| formula | space group | case | functional | remark | result | measured |
|---|---|---|---|---|---|---|
| Co3Au3Sn2 | Pm | +1% uniaxial strain along [010] | r²SCAN | - | mean density of states in a window of roughly ±0.4 eV centred on EF 0.560 states/eV per atom; highest spin moment of any atom 1.704 μB | - |
| Ga3In3NP4As | P1 | +1.5% equibiaxial strain in (010) | PET-OMAD-S+D3(BJ) (machine-learned potential) | - | strain energy 3.916 meV per atom; average in-plane normal stress (+ tensile, − compressive) 2.047 GPa | - |
| ZnAlCo4Fe2 | P4/nmm | - | r²SCAN | - | magnetization M 1.30 μ_B/atom | - |
| AgPdHf | I4mm | uniaxial [110] strain of +0.5% | GGA-PBEsol | - | average volume per atom 17.1 Å3/atom | - |
| Ag3Cd2AsO6 | C2/m | - | HSE | - | theoretical E_gap 1.36 eV | - |
| In3AuCo2Ni4 | Pm | +1.5% equibiaxial strain in (001) | GGA-PBEsol | - | d_max from Co to its first coordination shell 2.970 Å; (001) out-of-plane strain -2.098 % | - |
| WCu2O5 | C2/m | - | HSE | doubtful | magnetization M 0.00 μ_B/atom | - |
| β-acetonitrile (C2H3N) | - | under 1 GPa pressure | PBEsol+D3(BJ) | - | average volume per atom 8.4 Å3/atom | C2H3N (Cmc21) at ambient pressure: volume 10.74 Å³/atom (206 K, diffraction) |
| NiCoSi2 | Pmc21 | +0.5% equibiaxial strain in (001) | r²SCAN | - | lattice parameter a 3.133 Å; cell length b 5.803 Å; c 5.160 Å; crystallographic density Dx 6.152 g cm⁻³; ⟨dNN⟩ 2.262 Å; min. Si–1NN distance 2.247 Å | - |
| alpha-cristobalite SiO2 | - | - | r²SCAN | - | softest optical mode frequency at q = 0 (negative if unstable) 48.87 cm^-1 | - |
| Mn2MgSSe2 | Imm2 | lattice parameters set to MgZn2SSe2 values | GGA-PBEsol | - | mean density of states in a window of roughly ±0.2 eV centred on EF 0.222 states/eV per atom; spin polarisation in the vicinity of the Fermi level -6.56 %; polycrystalline shear modulus in the Voigt-Reuss-Hill approximation 9.93 GPa; Hill Young's modulus EH 28.29 GPa; highest spin moment of any atom 4.249 μB; Poisson's ratio (Voigt–Reuss–Hill average) 0.425 | - |
| HfTl2Br5I | I4mm | - | rev-vdW-DF2 | - | electron band mass 1.14 m0 | - |